Within PET-OMAD-S (machine-learned potential), monoclinic Sn₃Te₂S₂ in C2/m is found to have a compression modulus of 30 GPa.
The (100) facet of monoclinic ordered In₀.₄Al₀.₆N in C2 (film thickness 7.3 Å) was studied in N12, where its ionization potential (IP) equals 3.8 eV.
Within DFT (PBEsol), the (010) facet of orthorhombic TiSnSb in Fddd (film thickness 12.1 Å) is found to have an E_vac − E_F of 4.0 eV.
Within PBEsol+U, a sheet of Pd5SnSe2 is found to have an E_vac − E_F of 4.8 eV.
Within HSE12s, the (112̄0) facet of rhombohedral MgSc₄PdCu₂ in R3̄m (film thickness 11.7 Å) is found to have an E_vac − E_F of 3.7 eV.
Ti substituting for Bi in Zn2BiVO6 in P-1 (1 in 4) was studied in vdW-DF-cx (remark: doubtful), where its calculated largest energy gap near the Fermi level equals 2.322 eV. When undoped Zn2BiVO6 (P-1) is measured, the band gap is 2.4 eV (powder, diffuse reflectance).
An ultrathin sheet of monoclinic ScIBr in P2₁/m (layer count 2) was studied in r2SCAN+D3(BJ), where its mean nearest-neighbour (NN) spacing equals 2.796 angstrom, its z_max − z_min of the atomic positions equals 10.77 angstrom and its average layer-to-layer distance equals 7.004 angstrom.
Within HSE06 hybrid DFT, trigonal GaBAs₂ in P3m1 is found to have a calculated largest energy gap near the Fermi level of 0.950 eV and a calculated energy of the lowest unoccupied state relative to the highest occupied state of 0.950 eV.
Within r2SCAN meta-GGA, a neutral Ge vacancy in ZrFe3Ge2 in P63/mmc (36-atom cell) is found to have an average outward displacement of the defect's nearest neighbors of -0.458 angstrom and a largest host-atom relaxation distance of 0.491 angstrom.
Within r2SCAN meta-GGA, neutral antisite vanadium on the Fe sublattice in rhombohedral Ta₂VFe₃ in R3̄m (supercell of 24 atoms) (remark: doubtful) is found to have a density of electronic states g(E) within roughly 0.4 eV on either side of the Fermi level of 0.804 states/eV per atom, a degree of spin polarisation around E_F of 20.51 %, a total spin moment per cell of 20.1 Bohr magnetons and a largest on-site spin moment of 2.345 Bohr magnetons.
monoclinic Ba₄ZnCdAs₂Sb₂ in Cm was studied in BLYP+D3(BJ), where its calculated VBM–CBM gap equals 0.3 eV.
Within EAM (force field), CoPdNi2 in P3m1 is found to have a minimum optical phonon frequency ω_min at the Γ point (imaginary modes negative) of 70.31 cm-1.